Simulation summary

Mg3Zn4STe6 (space group R3m, no. 160) by PBEsol+D3(BJ) (remark: doubtful: it includes the strain energy of another functional's geometry) => formation energy -0.5 eV/atom
La6MoO12 (space group R-3, no. 148) by PET-OMat-S (machine-learned potential) => bulk modulus 120 GPa
Pd6CoAl2 (space group Fmmm, no. 69), -2% biaxial strain in the (001) plane by PET-OMat-S (machine-learned potential) => volume 14 Å³/atom
rock salt ZrN by r²SCAN => density 7.238 g/cm³, mean distance to the nearest neighbour 2.294 Å, lattice constant a 4.588 Å, mean distance from the Zr site to its 6 nearest neighbours 2.294 Å [measured: density = 7.09 g/cm³ (cubic, 298 K), a = 4.56 Å (NaCl type)]
Au2Ag6As (space group Immm, no. 71), on the lattice of Au2Ag6Sb by r²SCAN => bulk modulus 83 GPa
Ni2AuCuIn2 (space group P3m1, no. 156) by r²SCAN => density of states within about 0.2 eV of the Fermi level 0.455 states/eV per atom
D03 Fe3Ga (space group Fm-3m) by WC => volume 12 Å³/atom [measured: Fe3Ga (Pm-3m): volume = 12.67 Å³/atom (diffraction)]
Cu2Ga2STe3 (space group P1, no. 1) by HSE => lattice constant a 5.877 Å, lattice constant b 5.910 Å, lattice constant c 7.112 Å, density 5.607 g/cm³, mean distance to the nearest neighbour 2.433 Å
Ce2Se2BrCl (space group P-4m2, no. 115) by PBEsol+SOC => magnetic moment 0.3 μB/atom
LiFeSe2 (space group P63mc, no. 186) by SevenNet-0 (machine-learned potential) => formation energy -0.6 eV/atom
BaAlCuTe2Se (space group Cmc21) by PET-OMat-S (machine-learned potential) => volume 28 Å³/atom
CdSc2HfO6 (space group P-6m2, no. 187) by r²SCAN => formation energy -3.0 eV/atom
HfTi3Si2C6 (space group P3m1, no. 156), +1.6% uniaxial strain along [11-20] by GGA-PBEsol => energy relative to the unstrained cell 1.952 meV/atom, uniaxial stress, positive in tension 3.333 GPa
HfZrTaNbSn2 (space group Aem2, no. 39) by BLYP (remark: doubtful: it includes the strain energy of another functional's geometry) => energy relative to the C2 order -0.101 meV/atom
Y4Co4InGa (space group C2, no. 5), spins ferromagnetic by HISS => magnetic moment 0.6 μB/atom
Zr6CrAs2 (space group P-62m, no. 189), at 20 GPa by LDA => density of states within about 0.2 eV of the Fermi level 0.699 states/eV per atom
Zr4Fe2Pt2SbAs3 (space group C2, no. 5) by B3PW91 => calculated smallest direct gap 1.992 eV
Sn3Zr2SSe9 (space group P3m1, no. 156), -1.5% uniaxial strain along [11-20] by HSE06+D3 => lattice constant a 3.776 Å, lattice constant c 31.60 Å, density 5.503 g/cm³, mean distance to the nearest neighbour 2.664 Å, shortest distance from Zr to its first shell of neighbours 2.675 Å, longest distance from Zr to its first shell of neighbours 2.690 Å
Li7BiO6 (space group R3, no. 146), on the lattice of Li7NbO6 by r²SCAN => electron effective mass 0.91 m_e
LaLuN2 (space group P4/mmm, no. 123) by HSE (remark: doubtful: it includes the strain energy of another functional's geometry) => formation energy -1.5 eV/atom
TaAl5 (space group R32, no. 155) by TM => density of states within about 0.2 eV of the Fermi level 0.219 states/eV per atom
C6H9N3Te2 (space group P21, no. 4) by HSE06+D3 => density 2.502 g/cm³, mean distance to the nearest neighbour 1.215 Å, lattice constant a 7.145 Å, lattice constant b 6.535 Å, lattice constant c 10.76 Å, β of the conventional cell 92.41 °
Rb2PdH6 (space group Fm-3m, no. 225), +0.5% biaxial strain in the (001) plane by PBEsol0 => calculated band gap 5.2 eV
CuFeS2 (space group P-4m2) by WC (remark: doubtful) => density of states within about 0.2 eV of the Fermi level 0.887 states/eV per atom, mean Fermi velocity 3.230 10⁵ m/s